Mg3SeS2 in Pm, no. 6 by HSE06 => mean atomic volume 23.8 Å³ per atom
Sr2ScRuO6 in R-3 by HSE06 (remark: not the ground state) => calculated maximum gap around the Fermi energy 1.954 eV, calculated highest occupied to lowest unoccupied eigenvalue gap 1.954 eV, maximum local spin moment 1.861 μ_B [experiment: Sr2ScRuO6 (P21/c): ordered moment 1.97 μB (for Ru, 3 K, neutron powder diffraction)]
Mg6Si2N in Fm-3m, no. 225, Sn substitutional on Mg, 1 out of 48 by AM05 => D(E) averaged from about 0.4 eV below to about 0.4 eV above E_F 0.313 states/eV per atom
HfTaMn2 (110) in P4/mmm, no. 123, 6.5 Å thick film by MACE-MPA-0 (machine-learned potential) => surface energy per unit area 2.28 J/m²
PbAl2TiO6 in C2/c, no. 15, neutral H interstitial defect, 40-atom host supercell by B3LYP => calculated maximum gap around the Fermi energy 3.539 eV, calculated highest occupied to lowest unoccupied eigenvalue gap 1.502 eV, net spin magnetisation per cell 1 μ_B, maximum local spin moment 0.174 μ_B
KCuO2 (100) in Cmcm, no. 63, 11.2 Å thick film by HSE06 => average nearest-neighbor distance 2.010 angstrom, z_max − z_min of the slab's atomic positions 8.880 angstrom, min. internuclear distance 1.806 angstrom
CsNaHgF6 in P312, no. 149, neutral O interstitial defect, 27-site supercell, all Δμ = 0 relative to the elemental phases by PBEsol => formation energy E_f 0.83 eV
Fe4RhPt in F-43m, neutral Rh-on-Pt antisite, 24-atom cell by revTPSS => D(E) averaged from about 0.4 eV below to about 0.4 eV above E_F 1.101 states/eV per atom, DOS spin polarization near E_F 11.13 %, net spin magnetisation per cell 45.83 μ_B, maximum local spin moment 2.527 μ_B